Calculations on fergusonite LuNbO4 (space group C2/c, no. 15) ((001)-plane biaxial strain: +3%) with DFT (PBEsol) yield a d_max from Lu to its first coordination shell of 2.379 Å and an εzz (z normal to the (001) plane) of -3.328 %. With DFT (PBEsol), we obtain for Pd4Zn5 (space group I4/mmm) a formation energy from the elements of -0.39 eV per atom. Calculations on LiO2Br (space group P42/ncm) with SevenNet-l3i5+D3(BJ) (machine-learned potential) yield a lowest zone-center optical phonon frequency (negative if imaginary) of 72.97 1/cm. With DFT (PBEsol), we obtain for Ca2In (space group Cmcm) (at 3 GPa) a V/N of 28.2 Å3/atom. In experiments on Ca2In (Pnma) at ambient pressure, the volume is 32.53 Å³/atom (diffraction). Calculations on CaRuPb2O6 (space group R3, no. 146) (R3-type order, 43% pairs of dissimilar atoms) with MACE-MPA-0 (machine-learned potential) yield a V/N of 14.5 Å3/atom. Calculations on WPt6Ga (space group P4/mmm, no. 123) with HSE03 yield a calculated VBM–CBM gap of 0.00 eV. Calculations on Pt2In3 (space group P-3m1, no. 164) with vdW-DF-cx yield a DOS near EF (about ±0.2 eV) of 0.258 states/eV per atom. With PET-OMAD-S (machine-learned potential), we obtain for LiVSe2 (space group R3m) a stiffness matrix element C44 of 37.32 GPa, a Poisson's ratio (Voigt–Reuss–Hill average) of 0.228, a longitudinal wave speed cL in a polycrystal of 4.868 km s⁻¹, a polycrystalline transverse sound velocity of 2.891 km s⁻¹ and a θD^el of 375.0 K. With PET-OMat-S (machine-learned potential), we obtain for Mo4Fe (space group I4/m, no. 87) a G_VRH of 85.39 GPa, an E_VRH of 226.1 GPa, a stiffness matrix element C11 of 331.2 GPa, a stiffness matrix element C12 of 150.9 GPa, a stiffness matrix element C13 of 153.0 GPa and a stiffness matrix element C33 of 348.9 GPa. With hybrid DFT (HSE06), we obtain for NaAlTe2 (space group I-42d, no. 122) a formation energy from the elements of -0.82 eV per atom. Calculations on Ni6CuAgGa4 (space group I4/mmm, no. 139) with DFT (r2SCAN) yield a lattice parameter a of 4.017 Å, a c-axis lattice parameter of 17.95 Å, a density ρ of 9.202 g/cm^3, an average nearest-neighbour interatomic distance of 2.462 Å, a minimum distance from Ag to its nearest neighbors of 2.598 Å and a d_max from Ag to its first coordination shell of 3.012 Å. With DFT (r2SCAN), we obtain for BaAg2IrF8 (space group P2/m, no. 10) a DOS near EF (about ±0.4 eV) of 0.405 states/eV per atom, a spin polarization ratio near the Fermi energy of -52.62 % and a largest local spin magnetic moment μ_spin of 0.599 μ_B.